We ran r²SCAN on YRuSi (yttrium ruthenium silicide) (P4/nmm) and found that its density is 6.30 g/cm³, its energy above the convex hull of competing phases is -35 meV atom⁻¹, its E_coh is 5.91 eV/atom and its density of states at the Fermi energy is 0.58 per eV per atom.
When Y5Mo2O12 (C2/m) is calculated with r²SCAN, the cell volume per atom is 13.2 Å3/atom. In the lab, it shows a volume of 13.10 Å³/atom (diffraction).
We ran r²SCAN on silver perrhenate (C2/m) and found that its E_f is -1.38 eV/atom. When AgReO4 (I41/a) is measured, the formation enthalpy is -176 kcal/mol (298 K).
When Sr2LuTa3O11 (strontium lutetium tantalum oxide) (R-3c) is calculated with HSE06, the calculated VBM–CBM gap is 5.61 eV.
We ran r²SCAN+U on FeVMoO7 (iron vanadium molybdenum oxide) (P-1) and found that its cell volume per atom is 23.1 Å3/atom.
We ran GGA-PBE on BBa2CuS4 (Fddd) and found that its magnetic moment per atom is 0.00 μB per atom.
We ran r²SCAN+U on CsMoF3 (cesium molybdenum fluoride) (I4/mcm) and found that its E_f is -2.56 eV/atom.
We ran DD-r²SCANH with spin-orbit coupling on Pb2La2O7 (lead lanthanum oxide) (Fd-3m) and found that its Eg^dir − Eg (DD-r2SCANH) is 0.00 eV.
When Li5CuO3 (Cmme) is calculated with r²SCAN, the density is 3.07 g/cm³, the energy above the convex hull of competing phases is 28 meV atom⁻¹ and the E_coh is 3.98 eV/atom.
We ran r²SCAN on parkerite-type Bi2Ni3S2 and found that its E_f is -0.30 eV/atom.
When Ca2Y2S5 (calcium yttrium sulfide) (C2/m) is calculated with GGA-PBE, the density is 3.04 g/cm³, the energy above the convex hull of competing phases is 3 meV atom⁻¹ and the E_coh is 5.20 eV/atom.
We ran r²SCAN on Ag5Pb2O6 (silver lead oxide) (C2) and found that its cell volume per atom is 16.0 Å3/atom. Experimentally, Ag5Pb2O6 (P-31m) has a volume of 15.03 Å³/atom (diffraction).
When ScMgPt2 (I4/mmm) is calculated with r²SCAN, the cell volume per atom is 16.6 Å3/atom.
When Nb2VO6 (niobium vanadium oxide) (P42/mnm) is calculated with r²SCAN+rVV10, the cell volume per atom is 11.3 Å3/atom.
We ran GGA-PBE on RbLaSe2 (rubidium lanthanum selenide) (R-3m) and found that its density is 4.57 g/cm³, its energy above the convex hull of competing phases is -139 meV atom⁻¹ and its E_coh is 4.37 eV/atom.
When Li5Cr9Mo2O19 (P1) is calculated with r²SCAN+U, the cell volume per atom is 9.7 Å3/atom.